CaCoAuGe<sub>2</sub> (F222) was studied in DFT-PBEsol, where its lattice parameter a equals 5.842 Å, its length of lattice vector b equals 5.852 Å, its c equals 10.44 Å, its volumetric mass density equals 8.213 g/cm³, its mean NN distance equals 2.616 Å and its mean bond length at the Au site for 4-fold coordination equals 2.476 Å. Ta<sub>3</sub>Mo<sub>5</sub> (C2) was studied in DFT-r2SCAN, where its lattice parameter a equals 5.529 Å, its length of lattice vector b equals 9.099 Å, its c equals 5.524 Å, its volumetric mass density equals 12.94 g/cm³, its mean NN distance equals 2.743 Å and its lattice parameter β (conventional cell) equals 109.2 deg. Within DFT-r2SCAN, Ag<sub>2</sub>InAuSn<sub>2</sub> (P-4m2) is found to have a mean atomic volume of 23.4 Å3/atom. La<sub>2</sub>PdCuGe<sub>2</sub> (P-6m2) (lattice parameters set to La<sub>2</sub>NiCuGe<sub>2</sub> values) was studied in HISS+SOC, where its near-Fermi-level density of states (DOS, window half-width ≈ 0.2 eV) equals 0.269 states/eV per atom. Ca3Sc4O9 (R-3) was studied in DFT-r2SCAN, where its reciprocal of the direction-averaged inverse hole effective mass equals 1.184 m₀. La2FeAlO6 (I4/m) (+3% biaxial strain in the (001) plane) was studied in DFT-r2SCAN (remark: not the ground state), where its lowest q = 0 optical phonon frequency ν<sub>opt</sub> (minus sign if imaginary) equals -104.7 cm^-1. Ag<sub>5</sub>Al (P4/mmm) (+0.75% uniaxial deformation along [100]) was studied in r²SCAN+rVV10, where its calculated electronic band gap equals 0.00 eV. Ga3B4P7 (I-4m2) (-3% biaxial strain in the (100) plane) was studied in DFT-PBEsol, where its total energy per atom referenced to zero strain equals 25.01 meV per atom and its mean biaxial stress (tension positive) equals -9.182 GPa. Within DD-RSH-CAM+SOC, SrZnO<sub>2</sub> (R-3m) (-2% (10-10) biaxial strain) is found to have a calculated lowest direct band-gap energy E<sub>dir</sub> of 6.205 eV. In the lab, SrZnO2 (Pnma) shows a band gap of 3.95 eV (nanostructure, optical absorption edge). Within LAK, WN (Pm-3m) (+2% biaxial (001) strain at constant perpendicular cell length) is found to have a near-Fermi-level density of states (DOS, window half-width ≈ 0.2 eV) of 0.249 states/eV per atom, a total energy per atom referenced to zero strain of 24.06 meV per atom and a mean biaxial stress (tension positive) of 16.20 GPa. FrSr2F5 (I4/mmm) was studied in DFT-HSE06 (remark: doubtful), where its reciprocal of the direction-averaged inverse hole effective mass equals 3.624 m₀. Within MACE-MPA-0 (machine-learned potential), MgAg<sub>2</sub>SiSSe<sub>3</sub> (Cm) is found to have a lowest q = 0 optical phonon frequency ν<sub>opt</sub> (minus sign if imaginary) of 39.26 cm^-1. Pb2SiS4 (Ama2) was studied in DFT-PBEsol, where its enthalpy of formation equals -0.63 eV/atom. Within DFT-r2SCAN, TiTaCo<sub>2</sub>Si<sub>2</sub> (Amm2) (-1.2% (010) biaxial strain) is found to have a maximum distance from Co to its first-shell neighbors of 2.908 Å and an out-of-plane strain ε<sub>⊥</sub> for the (010) orientation of 1.893 %. Within PET-OMat-S (machine-learned potential), CaRu<sub>2</sub>Zn<sub>2</sub>B (P4/mmm) (remark: without LO-TO splitting) is found to have a highest Γ-point phonon frequency of 510 cm^-1. Within DFT-PBEsol, SrAg<sub>3</sub>Si<sub>2</sub> (P6/mmm) is found to have a mean atomic volume of 19.4 Å3/atom.